Ca3HfTiO7 (I4mm), at 16 GPa by DFT-HSE06 → calculated band gap 3.46 eV
hexagonal MoSe₆W₂ (P6̄m2, #187), (0001) biaxial strain, ε∥ = +1.5%, ε⊥ = 0 by GFN1-xTB (tight binding) (remark: doubtful: it relaxed to a cell whose proportions differ from the given one's by over 8%) → calculated band gap 0.93 eV
tetragonal CdS₄SiTl₂ (I4̄2m, #121) by DFT-HSE06 → calculated band gap 1.70 eV
LuAgS2 (I41md) by DFT-PBEsol → calculated band gap 0.80 eV
rhombohedral Cd₅Mg₂Te₇ (R3m, #160) by M05-2X → calculated band gap 4.12 eV
monoclinic AgBr₂FeI₂ (C2, #5) by DFT-r2SCAN → calculated band gap 1.22 eV
trigonal AgBrCuI (P3m1, #156) by DFT-HSE06 → calculated band gap 2.12 eV
NbNi2 (Fd-3m) by DFT (LDA) → calculated band gap 0.00 eV
orthorhombic Mo₆NbTa₅ (Immm, #71), at a pressure of 9 GPa by DFT-HSE06 → calculated band gap 0.00 eV
tetragonal Co₂NpSi₂ (I4/mmm, #139) by DFT-HSE06 → calculated band gap 0.00 eV
monoclinic N (C2/m, #12), at a pressure of 1 GPa by HLE16 → calculated band gap 7.60 eV; vs experiment: N2 (Pa-3): optical gap 8.5 eV (film, 6 K, VUV absorption)
monoclinic BrI₂NbO (C2/m, #12), (010) biaxial strain, ε∥ = +1%, ε⊥ = 0 by rev-vdW-DF2 → calculated band gap 0.66 eV
La2Fe4RhB4 (Fmmm) by PBEsol+DMFT → calculated band gap 0.00 eV
YScAu2Cd2 (P4/mmm) by DFT-HSE06 → calculated band gap 0.00 eV
monoclinic Ge₃O₈Pb (C2/m, #12), +1.6% [010] uniaxial strain, lateral dimensions fixed by DFT-r2SCAN → calculated band gap 0.72 eV
K3InF6 (I4/m) by DFT-HSE06 → calculated band gap 7.48 eV
orthorhombic ordered MgS₀.₅Se₀.₅ (Fmmm, #69) by DFT-PBEsol → calculated band gap 2.04 eV
monoclinic ordered Ga₀.₄Al₀.₆As₀.₂Sb₀.₈ (Cm, #8), +2% [010] uniaxial strain, lateral dimensions fixed by sX-LDA → calculated band gap 0.72 eV
monoclinic MoO₈WZr (Cm, #8), at a pressure of 3 GPa by DFT-HSE06 → calculated band gap 4.49 eV
orthorhombic Se₂Si (Ibam, #72), -1.5% (001) biaxial strain by HSE06@PBE → calculated band gap 2.49 eV; vs experiment: unstrained Se2Si (phase not stated): band gap 2.4 eV
trigonal ordered MoReS₃.₅Se₀.₅ (P3m1, #156) by HSE06+D3(BJ) → calculated band gap 0.00 eV
monoclinic Au₂La₃Pb₄ (C2/m, #12) by HSEsol → calculated band gap 0.00 eV
RuB (P-6m2), at 4.5 GPa by HSE12s → calculated band gap 0.00 eV
rhombohedral Bi₂O₆ScTi (R3, #146), at the lattice parameters of TiBi₂FeO₆ by DFT-HSE06 (remark: doubtful: a missing or small moment may come from starting with too little spin, or none) → calculated band gap 0.00 eV